Simulation summary

Crystal & Symmetry & Case & Theory & Result & lab value \\
\hline
ZnCd3Te2Se2 & #38 & -2.4% [001] uniaxial strain & Stillinger-Weber (force field) & volume 29 Å^3/atom & - \\
ScZnInO4 & R3m & - & MACE-MPA-0 (machine-learned potential) & volume 13 Å^3/atom & - \\
As4NI & #156 & - & rev-vdW-DF2 & density of states N(E) averaged over approximately EF ± 0.4 eV 0.325 states/eV per atom & - \\
SiGe & #156 & +0.75% [0001] uniaxial strain & PET-OMat-S (machine-learned potential) & strain energy per atom 0.621 meV/atom; tension-positive uniaxial stress 1.188 GPa & - \\
Cd7SeSTe5 & Cm & - & LDA & reciprocal of the direction-averaged inverse hole effective mass 0.119 m_0 & - \\
Al2PAs & F-43m & - & PET-OMAD-S (machine-learned potential) & bulk modulus B 76 GPa & - \\
clausthalite (PbSe) & - & +1% [110] uniaxial strain & rev-vdW-DF2 & volume 29 Å^3/atom & unstrained PbSe (Fm-3m): volume 28.67 Å³/atom (298 K, diffraction) \\
LiInSe & #12 & under 4 GPa & r2SCAN & density of states N(E) averaged over approximately EF ± 0.4 eV 0.134 states/eV per atom & - \\